BLYP predicts that cubic BaZrO$_{3}$ (at 5 gigapascals) has a shear modulus (VRH average) of 95.29 GPa, an isotropic Young's modulus in the Voigt–Reuss–Hill (VRH) scheme of 239.2 GPa, an elastic stiffness constant C$_{11}$ of 311.0 GPa, an elastic stiffness constant C$_{12}$ of 88.85 GPa and an elastic stiffness constant C$_{44}$ of 86.02 GPa. As measured, BaZrO3 (Pm-3m) at ambient pressure has a Young's modulus of 240.5 GPa (polycrystal, 96% dense, 298 K). As measured, BaZrO3 (cubic perovskite, Pm-3m) at ambient pressure has a shear modulus of 103 GPa.
MEAM (force field) gives B2 CoAl [Pm$\bar{3}$m] a shear modulus (VRH average) of 110.8 GPa, an isotropic Young's modulus in the Voigt–Reuss–Hill (VRH) scheme of 270.8 GPa, an elastic stiffness constant C$_{11}$ of 267.5 GPa, an elastic stiffness constant C$_{12}$ of 110.1 GPa and an elastic stiffness constant C$_{44}$ of 139.3 GPa. As measured, it has a Young's modulus of 294 GPa (B2).
PET-OMat-S (machine-learned potential) gives trigonal SrAs$_{2}$O$_{6}$ [P$\bar{3}$1m] a shear modulus (VRH average) of 55.88 GPa, an isotropic Young's modulus in the Voigt–Reuss–Hill (VRH) scheme of 143.3 GPa, an elastic stiffness constant C$_{11}$ of 258.4 GPa, an elastic stiffness constant C$_{12}$ of 99.95 GPa, an elastic stiffness constant C$_{13}$ of 48.74 GPa and an elastic stiffness constant C$_{33}$ of 140.0 GPa.
DFT-PBEsol predicts that monoclinic Al$_{3}$PAsSb [Cm] has a shear modulus (VRH average) of 37.13 GPa, an isotropic Young's modulus in the Voigt–Reuss–Hill (VRH) scheme of 94.48 GPa, a Poisson's ratio from the Hill-averaged bulk and shear moduli of 0.272, an empirical Vickers hardness estimate of 5.606 GPa and a speed of sound (longitudinal, polycrystalline) of 5.760 km/s.
MACE-MPA-0 (machine-learned potential) gives trigonal RuIr$_{2}$Si$_{6}$ [P$\bar{3}$m1] a shear modulus (VRH average) of 13.55 GPa, an isotropic Young's modulus in the Voigt–Reuss–Hill (VRH) scheme of 39.65 GPa, an elastic stiffness constant C$_{11}$ of 221.7 GPa, an elastic stiffness constant C$_{12}$ of 168.4 GPa, an elastic stiffness constant C$_{13}$ of 156.3 GPa and an elastic stiffness constant C$_{33}$ of 220.4 GPa.
PET-OMat-S (machine-learned potential) predicts that hexagonal Ru$_{4}$GeV [P$\bar{6}$] has a shear modulus (VRH average) of 63.82 GPa, an isotropic Young's modulus in the Voigt–Reuss–Hill (VRH) scheme of 171.8 GPa, an elastic stiffness constant C$_{11}$ of 257.9 GPa, an elastic stiffness constant C$_{12}$ of 170.0 GPa, an elastic stiffness constant C$_{13}$ of 143.1 GPa and an elastic stiffness constant C$_{33}$ of 251.0 GPa.
SevenNet-l3i5 (machine-learned potential) gives rhombohedral Ta$_{5}$AlSiC$_{3}$ [R3m] a shear modulus (VRH average) of 81.74 GPa, an isotropic Young's modulus in the Voigt–Reuss–Hill (VRH) scheme of 215.4 GPa, an elastic stiffness constant C$_{11}$ of 285.9 GPa, an elastic stiffness constant C$_{12}$ of 131.4 GPa, an elastic stiffness constant C$_{13}$ of 162.1 GPa and an elastic stiffness constant C$_{33}$ of 295.8 GPa.
PET-OMat-S (machine-learned potential) gives tetragonal HfTi$_{6}$N$_{7}$ [I4/mmm] a shear modulus (VRH average) of 152.1 GPa, an isotropic Young's modulus in the Voigt–Reuss–Hill (VRH) scheme of 383.7 GPa, an elastic stiffness constant C$_{11}$ of 467.3 GPa, an elastic stiffness constant C$_{12}$ of 204.7 GPa, an elastic stiffness constant C$_{13}$ of 138.1 GPa and an elastic stiffness constant C$_{33}$ of 518.1 GPa.
PET-OMat-S (machine-learned potential) gives orthorhombic CrV$_{4}$TaO$_{12}$ [Cmmm] a shear modulus (VRH average) of 103.3 GPa, an isotropic Young's modulus in the Voigt–Reuss–Hill (VRH) scheme of 267.3 GPa, a Poisson's ratio from the Hill-averaged bulk and shear moduli of 0.294, a speed of sound (longitudinal, polycrystalline) of 8.068 km/s, a transverse sound velocity v$_{t}$ of the polycrystalline aggregate of 4.356 km/s and a Debye temperature from elastic wave velocities of 657.8 K.
PET-OMAD-S (machine-learned potential) predicts that monoclinic ordered CdS$_{0.25}$Se$_{0.25}$Te$_{0.5}$ [Pm] has a shear modulus (VRH average) of 14.10 GPa, an isotropic Young's modulus in the Voigt–Reuss–Hill (VRH) scheme of 38.40 GPa, a Poisson's ratio from the Hill-averaged bulk and shear moduli of 0.361, a speed of sound (longitudinal, polycrystalline) of 3.402 km/s, a transverse sound velocity v$_{t}$ of the polycrystalline aggregate of 1.585 km/s and a Debye temperature from elastic wave velocities of 170.7 K.
MACE-MPA-0 (machine-learned potential) predicts that delafossite AgInO$_{2}$ [R$\bar{3}$m] has a shear modulus (VRH average) of 32.59 GPa, an isotropic Young's modulus in the Voigt–Reuss–Hill (VRH) scheme of 87.89 GPa, an elastic stiffness constant C$_{11}$ of 134.8 GPa, an elastic stiffness constant C$_{12}$ of 53.69 GPa, an elastic stiffness constant C$_{13}$ of 67.80 GPa and an elastic stiffness constant C$_{33}$ of 268.0 GPa.
DFT-PBEsol predicts that orthorhombic In$_{3}$PAs$_{2}$ [Imm2] (remark: doubtful) has a shear modulus (VRH average) of 27.21 GPa, an isotropic Young's modulus in the Voigt–Reuss–Hill (VRH) scheme of 70.74 GPa, a Poisson's ratio from the Hill-averaged bulk and shear moduli of 0.300, an empirical Vickers hardness estimate of 4.108 GPa, a speed of sound (longitudinal, polycrystalline) of 4.227 km/s and a transverse sound velocity v$_{t}$ of the polycrystalline aggregate of 2.259 km/s.
PET-OMat-S (machine-learned potential) gives orthorhombic ordered Ga$_{0.5}$Al$_{0.5}$Sb$_{0.75}$As$_{0.25}$ [Fmm2] a shear modulus (VRH average) of 30.74 GPa, an isotropic Young's modulus in the Voigt–Reuss–Hill (VRH) scheme of 76.48 GPa, a Poisson's ratio from the Hill-averaged bulk and shear moduli of 0.244, an empirical Vickers hardness estimate of 4.641 GPa, a speed of sound (longitudinal, polycrystalline) of 4.431 km/s and a transverse sound velocity v$_{t}$ of the polycrystalline aggregate of 2.578 km/s.
rigid-ion Morse (force field) predicts that rhombohedral ZnSiO$_{3}$ [R32] has a shear modulus (VRH average) of 73.58 GPa, an isotropic Young's modulus in the Voigt–Reuss–Hill (VRH) scheme of 198.6 GPa, an elastic stiffness constant C$_{11}$ of 344.7 GPa, an elastic stiffness constant C$_{12}$ of 187.6 GPa, an elastic stiffness constant C$_{13}$ of 110.4 GPa and an elastic stiffness constant C$_{33}$ of 473.1 GPa.
SevenNet-l3i5 (machine-learned potential) gives BaTiO3 [Pm-3m] (on the lattice of PbTiO3) a shear modulus (VRH average) of 111.8 GPa, an isotropic Young's modulus in the Voigt–Reuss–Hill (VRH) scheme of 282.9 GPa, an elastic stiffness constant C$_{11}$ of 334.8 GPa, an elastic stiffness constant C$_{12}$ of 133.7 GPa, an elastic stiffness constant C$_{44}$ of 120.0 GPa and a Poisson's ratio from the Hill-averaged bulk and shear moduli of 0.265. Experiment gives unstrained BaTiO3 (P4mm) a shear modulus of 37 GPa (298 K) and a Poisson's ratio of 0.31 (ceramic, density 5.5 g/cm3). Experiment gives unstrained BaTiO3 (cubic, Pm-3m) a Young's modulus of 120 GPa (ceramic, above Tc), a C11 of 214 GPa, a C12 of 140 GPa and a C44 of 108 GPa (single crystal, paraelectric phase).
PET-OMAD-S (machine-learned potential) predicts that Tl5Sb4Bi [I-4m2] has a shear modulus (VRH average) of 14.63 GPa, an isotropic Young's modulus in the Voigt–Reuss–Hill (VRH) scheme of 38.73 GPa, an elastic stiffness constant C$_{11}$ of 58.59 GPa, an elastic stiffness constant C$_{12}$ of 20.36 GPa, an elastic stiffness constant C$_{13}$ of 30.78 GPa and an elastic stiffness constant C$_{33}$ of 48.51 GPa.